Calculated properties

Crystal, Symmetry, System, Theory, Result, experiment
InPS4, I-4, -1.5% biaxial strain in the (100) plane, r2SCAN, c-axis lattice parameter 8.911 Å; theoretical density 3.099 g/cm3; mean NN distance 2.122 Å; shortest center-to-vertex distance in the S coordination polyhedron 2.046 Å; longest center-to-vertex distance in the S coordination polyhedron 2.049 Å; lattice strain Δd/d0 of the (100) planes 1.070 %, "unstrained InPS4 (I-4): a = 5.623, c = 9.058 Å (diffraction); unstrained InPS4 (tetragonal, I-4): density = 3.16 g/cm³"
HfSiO4, P2, "-2.25% uniaxial strain along [010], other dimensions held", PBE, electron band mass 0.59 mₑ, -